How well do first-principles methods describe galena (PbS)?

Volume. Calculations give 24.96 Å³/atom with LDA, 25.74 Å³/atom with PET-OMAD-S (machine-learned potential), 26.79 Å³/atom with PET-MAD-S 1.6 (machine-learned potential), 26.65 Å³/atom with r2SCAN, 25.61 Å³/atom with PBEsol and 27.08 Å³/atom with PBE. Measurements give 25.86 Å³/atom (120 K, diffraction), 26.15 Å³/atom (diffraction), 26.06 Å³/atom (250 K, diffraction) and 25.98 Å³/atom (200 K, diffraction).

Lattice constant a. Calculations give 5.845 Å with LDA. Measurements give 5.936 Å (galena).

Formation energy. Calculations give -0.617 eV/atom with LDA. Experiment gives -100.4 kJ/mol, or -0.5203 eV/atom (formation enthalpy, 298 K), -100 kJ/mol, or -0.518 eV/atom (formation enthalpy, 298 K) and -98.3 kJ/mol, or -0.509 eV/atom (formation enthalpy, cubic, 298 K).